How well do first-principles methods describe La2Zn5Pb (Cmcm)?

Volume: calculated: r2SCAN meta-GGA 21.94 Å³/atom | measured: 21.98 Å³/atom (200 K, diffraction)